crystal & symmetry & case & expt. & method & result \\
\hline
Ni2In3 & P-3m1 & -1.6% uniaxial strain along [11-20] & unstrained Ni2In3 (δ', D5_13, P-3m1): a = 4.387, c = 5.295 Å & r2SCAN & lattice constant a 4.380 Å; lattice constant c 5.324 Å; density 8.772 g/cm³; mean distance to the nearest neighbour 2.625 Å; shortest distance from Ni to its first shell of neighbours 2.618 Å; longest distance from Ni to its first shell of neighbours 2.981 Å \\
orthorhombic Ti-Ta-Nb-Al compound TiTaNbAl$_9$ & Fmm2, #42 & - & - & r2SCAN & lattice constant a 5.416 Å; lattice constant b 8.561 Å; lattice constant c 16.24 Å; density 4.979 g/cm³; mean distance to the nearest neighbour 2.698 Å \\
Ag4Zn & Immm & - & - & r2SCAN & lattice constant a 2.859 Å; lattice constant b 4.015 Å; lattice constant c 14.50 Å; density 9.911 g/cm³; mean distance to the nearest neighbour 2.825 Å \\
trigonal In$_3$NAs$_2$ & P3m1, #156 & - & - & PBEsol & lattice constant a 4.026 Å; lattice constant c 10.08 Å; density 5.965 g/cm³; mean distance to the nearest neighbour 2.397 Å; shortest distance from As to its first shell of neighbours 2.559 Å; longest distance from As to its first shell of neighbours 2.644 Å \\
trigonal Fe$_5$Ge (iron germanide) & P-3m1, #164 & - & - & r2SCAN & lattice constant a 4.072 Å; lattice constant c 5.005 Å; density 8.128 g/cm³; mean distance to the nearest neighbour 2.474 Å \\
rhombohedral Na$_2$PtI$_6$ (sodium platinum iodide) & R-3, #148 & - & - & r²SCAN+D3(BJ) & lattice constant a 7.562 Å; lattice constant c 19.03 Å; density 5.300 g/cm³; mean distance to the nearest neighbour 2.803 Å; mean distance from I to its nearest neighbour 2.701 Å \\
bct Si & I4/mmm, #139 & - & Si (Fd-3m): density = 2.34 g/cm³ (approximate) & HSE06 & lattice constant a 6.644 Å; lattice constant c 3.837 Å; density 2.203 g/cm³; mean distance to the nearest neighbour 2.340 Å; shortest distance from Si to its first shell of neighbours 2.340 Å; longest distance from Si to its first shell of neighbours 2.374 Å \\
tetragonal Ga$_3$NAs$_2$ & I-4m2, #119 & (001)-plane biaxial strain: +1% & - & r2SCAN & lattice constant a 3.792 Å; lattice constant c 15.53 Å; density 5.550 g/cm³; mean distance to the nearest neighbour 2.257 Å; shortest distance from Ga to its first shell of neighbours 2.117 Å; strain normal to the (001) plane -0.954 % \\
orthorhombic perovskite KNbO$_3$ & - & (010)-plane biaxial strain: +0.8% & KNbO3 (Amm2): a = 3.971, b = 5.697, c = 5.72 Å (diffraction, on the paper's own axes); unstrained KNbO3 (orthorhombic, Amm2): density = 4.617 g/cm³ & r2SCAN & lattice constant a 3.998 Å; lattice constant b 5.691 Å; lattice constant c 5.788 Å; density 4.540 g/cm³; mean distance to the nearest neighbour 2.078 Å; shortest distance from O to its first shell of neighbours 1.871 Å \\
hexagonal YTeH & P-6m2, #187 & ε_[0001] = -1.2%, uniaxial & unstrained YTeH (P-6m2): a = 4.01 Å & r2SCAN & lattice constant a 4.018 Å; lattice constant c 4.180 Å; density 6.181 g/cm³; mean distance to the nearest neighbour 2.587 Å; shortest distance from Y to its first shell of neighbours 2.320 Å; longest distance from Y to its first shell of neighbours 2.320 Å \\
Cs2CaSe2 & Ibam & - & - & r2SCAN & lattice constant a 7.989 Å; lattice constant b 14.43 Å; lattice constant c 7.333 Å; density 3.644 g/cm³; mean distance to the nearest neighbour 3.141 Å \\
Nb$_2$GaC MAX phase & - & (0001)-plane biaxial strain: -0.75% & unstrained Nb2GaC (H phase (Cr2AlC type), P63/mmc): a = 3.13 Å; unstrained Nb2GaC (P63/mmc): density = 7.73 g/cm³ & r2SCAN & lattice constant a 3.114 Å; lattice constant c 13.65 Å; density 7.751 g/cm³; mean distance to the nearest neighbour 2.342 Å; shortest distance from C to its first shell of neighbours 2.181 Å; longest distance from C to its first shell of neighbours 2.181 Å \\